Calculated properties

tetragonal Ba₂BiInO₆ in P4/mmm, No. 123 (ordered P4/mmm structure with 33% unlike-atom pairs) was studied in WC, where its calculated band gap Eg equals 0.00 eV.

Within MS-B86bl, monoclinic C₄H₇BrINTe₂ in Cc, No. 9 (under 6 GPa) is found to have a calculated band gap Eg of 1.55 eV.

monoclinic Ge₂IrNi₃Si₂ in Pm, No. 6 was studied in rSCAN, where its calculated band gap Eg equals 0.00 eV.

Within MS-B86bl, orthorhombic GaMn₅ in Cmmm, No. 65 (remark: doubtful) is found to have a calculated band gap Eg of 0.00 eV.

Within HSE12s, tetragonal MgPtRhSc in P4̄2m, No. 111 is found to have a calculated band gap Eg of 0.00 eV.

C10HgMn2O10 in P-1 was studied in optB86b-vdW+U, where its calculated band gap Eg equals 2.82 eV.

hexagonal AuC₂GeW₄ in P6̄m2, No. 187 was studied in HISS, where its calculated band gap Eg equals 0.00 eV.

hexagonal BSn₃Ti₅ in P6₃/mcm, No. 193 was studied in r2SCAN meta-GGA, where its calculated band gap Eg equals 0.00 eV.

tetragonal Ga₄GePb₄S₁₂ in P4̄2₁c, No. 114 was studied in HSE06 hybrid DFT, where its calculated band gap Eg equals 3.21 eV. In experiments on Ga4GePb4S12 (P-421c), the band gap is 2.35 eV (optical spectrum).

Within HSE06 hybrid DFT, orthorhombic CdHgMgS₃ in C222₁, No. 20 is found to have a calculated band gap Eg of 2.11 eV.

AuAg2SnBi in P3m1 (on the lattice of AuIn2SnBi) was studied in HSE12s, where its calculated band gap Eg equals 0.00 eV.

monoclinic CuInO in P2₁/m, No. 11 was studied in HSE06 hybrid DFT, where its calculated band gap Eg equals 0.00 eV.

Within MS-PBEl, PdGaCl6 in P-1 is found to have a calculated band gap Eg of 0.00 eV.

Within r2SCAN meta-GGA, monoclinic Ge₂Pu in C2/c, No. 15 (+2.25% axial strain in the [001] direction) is found to have a calculated band gap Eg of 0.00 eV.

Within HSE06 hybrid DFT, tetragonal Ca₂CoCu₂O₂S₂ in I4/mmm, No. 139 is found to have a calculated band gap Eg of 0.00 eV.

tetragonal Pd₅TeV in P4/mmm, No. 123 (+1.5% [001] uniaxial strain, lateral dimensions fixed) was studied in r2SCAN meta-GGA, where its calculated band gap Eg equals 0.00 eV.

orthorhombic Ag₂GaSbSe₄ in Ama2, No. 40 was studied in HSE06 hybrid DFT, where its calculated band gap Eg equals 0.36 eV.

Within PBE0, hexagonal CuLa₃Se₇Si in P6₃, No. 173 is found to have a calculated band gap Eg of 3.13 eV.

Within PBEsol+DMFT, rhombohedral As₂CV₂ in R3̄m, No. 166 is found to have a calculated band gap Eg of 0.00 eV.

trigonal hafnium disulphide in P3̄m1, No. 164 (lattice fixed to that of HfSe₂) was studied in r2SCAN+D3(BJ), where its calculated band gap Eg equals 1.75 eV. In the lab, unstrained HfS2 (P-3m1) shows a band gap of 1.9 eV.

khatyrkite (Al₂Cu) was studied in MN12-SX, where its calculated band gap Eg equals 0.00 eV. As measured, it has a band gap of 0 eV (Al2Cu type, a metal, no gap).

rhombohedral Cd₆MgS₇ in R3m, No. 160 was studied in HSE06 hybrid DFT, where its calculated band gap Eg equals 2.35 eV.

trigonal Ga₂SeTe in P3̄m1, No. 164 (under 2 GPa) was studied in GW (G0W0@r2SCAN), where its calculated band gap Eg equals 1.22 eV. Experiment gives GaTe0.5Se0.5 (alloy, monoclinic, C2/m) a band gap of 1.8 eV (nanostructure, photoluminescence).

Within HISS, cubic FeMnTi₂ in Fm3̄m, No. 225 is found to have a calculated band gap Eg of 0.00 eV.